{"formula": "VMnCoPt", "sg": "Pmmm", "xc": "DFT-PBEsol", "remark": "doubtful", "atomic volume [Å3/atom]": 12.1}
{"formula": "CsBrF6", "sg": "R-3m", "experiment": "CsBrF6 (R-3): volume = 17.48 Å³/atom (diffraction)", "xc": "AM05", "atomic volume [Å3/atom]": 19.4}
{"formula": "ZnAg2Mn2O6", "sg": "R-3", "xc": "DFT-HSE06", "density [g/cc]": 6.297, "mean NN distance [angstrom]": 2.033, "lattice parameter a [angstrom]": 5.046, "lattice constant c [angstrom]": 17.47, "mean bond length between the Zn site and its 6 nearest neighbours [angstrom]": 2.089}
{"formula": "monoclinic Li2CrBr4", "sg": "C2/m, No. 12", "case": "+1.6% biaxial strain in the (010) plane", "xc": "DFT-HSE06", "electron band mass [mₑ]": 1.66}
{"formula": "tetragonal Mn2IrCo2CuAl2", "sg": "P-4m2, No. 115", "case": "P-4m2 order with 100% unlike pairs", "xc": "DFT-r2SCAN", "D(E) averaged from about 0.4 eV below to about 0.4 eV above EF [states/eV per atom]": 0.361, "spin polarisation in the vicinity of the Fermi level [%]": 21.38, "largest atomic spin magnetic moment [Bohr magnetons]": 3.449}
{"formula": "trigonal Rb2LiCrI6", "sg": "P-3m1, No. 164", "case": "-2.25% biaxial strain in the (0001) plane, other dimensions held", "xc": "DFT-r2SCAN", "largest atomic spin magnetic moment [Bohr magnetons]": 2.906}
{"formula": "cubic TiFe5", "sg": "F-43m, No. 216", "xc": "vdW-DF-cx+SOC", "remark": "doubtful", "net spin moment [Bohr magnetons per atom]": 1.72}
{"formula": "NaCdF3", "sg": "Pm-3m", "xc": "PBEsol+D3(BJ)", "imaginary refractive index (193 nm)": 0.449}
{"formula": "cubic Rb2LiAsF6", "sg": "Fm-3m, No. 225", "case": "-3.6% uniaxial strain along [001]", "xc": "M06-SX", "theoretical minimum direct band gap [eV]": 6.918}
{"formula": "orthorhombic Ti3Pd4Si4", "sg": "Immm, No. 71", "xc": "MACE-MPA-0 (machine-learned potential)", "K0 [GPa]": 151}
{"formula": "3R-MoS2", "sg": "R3m, No. 160", "experiment": "volume = 17.68 Å³/atom (diffraction)", "xc": "DFT (LDA)", "atomic volume [Å3/atom]": 16.8}
{"formula": "Mn5Fe", "sg": "Amm2", "xc": "LAK", "theoretical bandgap [eV]": 0.00}